DFT results

According to GGA-PBE, Co$_{9}$Mg$_{2}$Sm [P6$_{3}$/mmc, hexagonal] has an average volume per atom of 13.7 A^3/atom.
At the GGA-PBEsol level, trigonal BaCaSb<sub>4</sub>O<sub>12</sub> [P-31m] (-1.6% isotropic strain within the (0001) plane) shows an average volume per atom of 14.4 A^3/atom.
According to GGA-PBE, monoclinic Ni<sub>2</sub>Cu<sub>5</sub> [C2/m] (-3% isotropic strain within the (001) plane) has an average volume per atom of 11.3 A^3/atom.
According to PET-OMAD-S (machine-learned potential), In2GaP3 [P3m1] has an average volume per atom of 23.6 A^3/atom.
According to MACE-MPA-0 (machine-learned potential), rhombohedral SiC<sub>4</sub> [R3m] (-1% isotropic strain within the (0001) plane) has an average volume per atom of 7.4 A^3/atom.
At the GGA-PBEsol level, Sb2GaP2As [P3m1] shows an average volume per atom of 27.5 A^3/atom.
According to SevenNet-l3i5 (machine-learned potential), orthorhombic In<sub>2</sub>TeS [Fmmm] (+1% isotropic strain within the (010) plane) has an average volume per atom of 31.0 A^3/atom.
At the r²SCAN level, tetragonal BaCaZr<sub>2</sub>O<sub>6</sub> [I-42m] shows an average volume per atom of 14.0 A^3/atom.
At the PET-OMAD-S (machine-learned potential) level, tetragonal PbZnSnSe<sub>4</sub> [I-4] (+1% strain applied along the [001] axis) shows an average volume per atom of 30.2 A^3/atom.
At the SevenNet-l3i5 (machine-learned potential) level, monoclinic AlScTa<sub>2</sub>O<sub>8</sub> [P2] (+2% strain applied along the [001] axis) shows an average volume per atom of 11.2 A^3/atom.
At the LDA level, orthorhombic LaTe<sub>3</sub> [Cmcm] shows an average volume per atom of 31.2 A^3/atom.
According to GGA-PBEsol, hexagonal AlVN<sub>2</sub>H [P-6m2] (-1% isotropic strain within the (0001) plane) has an average volume per atom of 8.6 A^3/atom.
According to GGA-PBE, YScO3 [C2/m] (at 12 GPa) has an average volume per atom of 11.7 A^3/atom.
According to rSCAN, WC-type NbN has an average volume per atom of 10.8 A^3/atom. When it is measured, the volume is 10.44 Å³/atom (diffraction).
At the MACE-MPA-0+D3(BJ) (machine-learned potential) level, NaNbO3 [Amm2] shows an average volume per atom of 12.9 A^3/atom. In the lab, NaNbO3 (Pbcm) shows a volume of 11.89 Å³/atom (diffraction).
At the GGA-PBEsol level, rhombohedral LiMgZnMn<sub>3</sub>O<sub>8</sub> [R3m] (-1.5% isotropic strain within the (0001) plane) shows an average volume per atom of 9.6 A^3/atom.